Cd2Mg3S2Te3 in R3m / HSE06 / a-axis lattice constant: 4.381 Å / cell parameter along the c axis: 54.18 Å / calculated density: 4.120 g/cm3 / avg. NN distance r_NN: 2.654 Å / shortest Te nearest-neighbour distance: 2.742 Å / maximum first-shell Te–neighbour separation r_max: 2.795 Å
BaMgSnSe4 in P4/nbm, on the lattice of BaMgTiSe4 / r2SCAN / static dielectric constant: 8.3
NaLi2Sb in R3m / r2SCAN / calculated density: 2.633 g/cm3 / avg. NN distance r_NN: 2.788 Å / a-axis lattice constant: 4.726 Å / cell parameter along the c axis: 15.52 Å / mean bond length between the Sb site and its 10 nearest neighbours: 3.009 Å
CaGa3 in Pm-3m / PBEsol / single-crystal elastic constant C44: 42.07 GPa / unscreened plasma energy averaged over polarisation directions: 7.460 eV / direction-averaged ρλ: 9.228 10⁻¹⁶ Ω m² / ν_H: 0.202 / isotropic aggregate V_P: 4.361 km s⁻¹ / transverse elastic wave velocity in the polycrystal: 2.666 km s⁻¹
anti-NiAs-type NbN, -1.5% uniaxial strain along [1-100] / CHGNet 0.3.0 (machine-learned potential) / cell volume per atom: 10.8 Å³/atom; vs lab value: unstrained NbN (P63/mmc): volume 10.55 Å³/atom (diffraction)
Sc2IrPd in P4/mmm / MACE-MPA-0 (machine-learned potential) / polycrystalline shear modulus in the Voigt-Reuss-Hill approximation: 45.66 GPa / E_VRH: 122.7 GPa / single-crystal elastic constant C11: 188.9 GPa / single-crystal elastic constant C12: 98.96 GPa / single-crystal elastic constant C13: 113.6 GPa / single-crystal elastic constant C33: 149.9 GPa
Bi4TeSO12 in C222 / PBEsol / maximum zone-centre phonon frequency ω_max of the modelled cell: 1018 cm^-1
LaGa6Si in P4/mmm, on the lattice of LaGa6Al / r²SCAN+SOC / calculated E_g: 0.00 eV
ordered MoS0.5Te1.5 in P-3m1 / r²SCAN+rVV10 / cell volume per atom: 23.6 Å³/atom
SrIn2I4 in C2/m, -0.8% biaxial strain in the (010) plane / r²SCAN+rVV10 / maximum first-shell I–neighbour separation r_max: 3.645 Å / out-of-plane strain ε_⊥ for the (010) orientation: 0.691 %
Ag4Cd2Si2Se7S in Pm / PET-OMat-S (machine-learned potential) / transverse elastic wave velocity in the polycrystal: 1.686 km s⁻¹ / Debye temperature derived from elastic moduli: 190.6 K
BaPdO3 in P63mc, +2.4% uniaxial strain along [11-20] / r2SCAN / a-axis lattice constant: 5.721 Å / cell parameter along the c axis: 5.316 Å / calculated density: 6.332 g/cm3 / avg. NN distance r_NN: 2.157 Å / shortest O nearest-neighbour distance: 2.008 Å / maximum first-shell O–neighbour separation r_max: 2.023 Å
ordered Cd0.6Zn0.4Te in I-4m2 / PET-MAD-S 1.6 (machine-learned potential) / ΔH_f: -0.58 eV/atom
K2CdO2 in I4/mmm / r2SCAN / cell volume per atom: 21.3 Å³/atom; vs lab value: K2CdO2 (Pbcn): volume 19.20 Å³/atom (diffraction)
CrB-type NbB in Cmcm / LDA / cell volume per atom: 11.1 Å³/atom; vs lab value: volume 11.39 Å³/atom (diffraction)
Hg4ZnS4Te in Imm2 / PBEsol / cell volume per atom: 25.6 Å³/atom